Simulation summary

1. TaH₂ (tantalum dihydride) [Fm3̄m]: r2SCAN meta-GGA computed Eg 0.0 eV
2. BiInTe₂ [R3̄m]: HSE06 hybrid DFT magnetization M 0.0 Bohr magnetons per atom
3. Zr₂Pt₂GaBi [P4̄m2]: r2SCAN meta-GGA ΔHf -1.0 eV/atom
4. LiAlF₄ (lithium tetrafluoroaluminate) [P3₁21]: r2SCAN+rVV10 crystallographic density Dx 2.22 g cm⁻³, energy relative to the most stable decomposition products 147 meV atom⁻¹, cohesive energy Ec 5.02 eV/atom
5. Pb(NO₃)F [Imm2]: r2SCAN meta-GGA crystallographic density Dx 4.95 g cm⁻³, energy relative to the most stable decomposition products 61 meV atom⁻¹, cohesive energy Ec 3.88 eV/atom
6. SrTl₂Pb [P4/mmm]: r2SCAN meta-GGA spectral bandwidth of optical hyperbolicity 0.00 eV, chroma 3, color coordinate L* 91, color coordinate a* -2, b* (yellowness/blueness) 2, minimum principal-axis plasma energy ħω_p,min 6.80 eV
7. CaCuO2 [P4/mmm]: r2SCAN, from the Fermi surface mean free-carrier plasma frequency ωpl 4.33 eV
8. ErOAt [P4/nmm], temperature: 300: r2SCAN+rVV10 lattice thermal conductivity along the most conductive direction at room temperature (dispersion-corrected r2SCAN) 6.2 W/(m·K), isotope-pure κph at room temperature, averaged over directions (BTE, r2SCAN) 4.35 W/(m·K), four-phonon scattering rate of heat-carrying phonons normalized to their total rate at room temperature (Boltzmann equation, r2SCAN functional) 10 %, r2SCAN BTE mean free path Λ50 at 50% thermal conductivity accumulation at room temperature 10.7 nm
9. RbBaBi [Pnma], temperature: 300: Boltzmann equation in PET-MAD, on a structure that the potential relaxed and DFT didn't average κL at room temperature (MLIP, BTE) 0.66 W/(m·K), highest principal lattice thermal conductivity at room temperature from the Peierls–Boltzmann equation with a machine-learned force field 0.74 W/(m·K), smallest eigenvalue of κ_lat (ML potential, phonon BTE, T = 300 K) 0.53 W/(m·K), max/min LTC anisotropy at room temperature (MLIP-BTE) 1.41, average lattice thermal conductivity without isotope scattering at room temperature from the Boltzmann transport equation with a machine-learned interatomic potential 0.66 W/(m·K), average phonon linewidth-to-frequency ratio at room temperature from the Boltzmann transport equation with a machine-learned interatomic potential 2.1 %
10. KCd₄As₃ [R3̄m]: r2SCAN+rVV10 atomic volume 26 A^3/atom; vs experiment: volume = 25.91 Å³/atom (200 K, diffraction)
11. ZnAs₂O₃Cl₂ [P2₁2₁2₁]: r2SCAN+D4 ΔHf -1.3 eV/atom
12. NaNH₂ (sodamide) [Pmmn]: r2SCAN+D3 atomic volume 9 A^3/atom; vs experiment: NaNH2 (Fddd): volume = 11.79 Å³/atom (diffraction)
13. orthorhombic BaF2 [Pnma]: r2SCAN+rVV10 crystallographic density Dx 5.54 g cm⁻³, energy relative to the most stable decomposition products -831 meV atom⁻¹, cohesive energy Ec 5.55 eV/atom; vs experiment: density = 5.409 g/cm³ (orthorhombic); BaF2 (Fm-3m): cohesive energy = 367.4 kcal/mol
14. BiScO₄ [Cmmm], temperature: 300: r2SCAN meta-GGA phonon thermal conductivity κph in the direction where it is highest, from the Boltzmann equation with r2SCAN at room temperature 32.21 W/(m·K), smallest eigenvalue of the κL tensor at room temperature (r2SCAN-BTE) 15.42 W/(m·K), lattice thermal conductivity anisotropy ratio κ_max/κ_min at room temperature (BTE, r2SCAN) 2.09, isotope-pure κph at room temperature, averaged over directions (BTE, r2SCAN) 22.85 W/(m·K), mean relative phonon linewidth at room temperature (BTE, r2SCAN) 1.3 %, off-diagonal fraction κOD/κL at room temperature (BTE, r2SCAN) 1 %
15. HoTiTaO6 [Pna21]: r2SCAN meta-GGA (remark: without LO-TO splitting) top zone-centre optical mode 860 cm-1
16. K₂BaSnTe₄ [I4̄2m]: HSE06 hybrid DFT computed direct band gap 1.56 eV
17. K₂AgAsBr₆ [Fm3̄m]: r2SCAN+rVV10 m*_DOS,e 0.67 m_e, effective electron mass mn* in the direction of lowest mass 0.27 m_e, maximum directional electron effective mass 0.27 m_e, splitting between the lowest and next conduction bands at the conduction band minimum 2.62 eV, hole DOS mass 0.92 m_e, minimum eigenvalue of the hole effective-mass tensor 0.34 m_e
18. Pb3Bi2Se6 [R-3m]: r2SCAN+rVV10 minimum optical vibrational frequency 22 cm-1, highest zone-centre vibrational frequency including the LO shift 171 cm-1
19. BeICl [Ima2]: r2SCAN+rVV10 atomic volume 29 A^3/atom
20. Ni₃InH [Pm3̄m]: r2SCAN meta-GGA crystallographic density Dx 9.35 g cm⁻³, energy relative to the most stable decomposition products -38 meV atom⁻¹, cohesive energy Ec 3.88 eV/atom, DOS at the Fermi level 0.19 per eV per atom
21. SrYbNi₂P₂ [P6₃/mmc]: r2SCAN meta-GGA crystallographic density Dx 6.67 g cm⁻³, energy relative to the most stable decomposition products 29 meV atom⁻¹, cohesive energy Ec 4.38 eV/atom, DOS at the Fermi level 1.05 per eV per atom
22. ReSbO₆ [R3̄]: r2SCAN meta-GGA (remark: without LO-TO splitting) top zone-centre optical mode 975 cm-1
23. Nb6AlSn [Pm-3]: r2SCAN meta-GGA (remark: the magnetic order is undecided) largest atomic magnetic moment 0.11 μB, μ0M 0.11 T, absolute value of the spin polarization at EF 6 %, ferromagnetic stabilization energy relative to the lowest competing magnetic order 1 meV per magnetic atom
24. Sn₂SiSe₄ [Pc]: r2SCAN meta-GGA crystallographic density Dx 4.35 g cm⁻³, cohesive energy Ec 3.49 eV/atom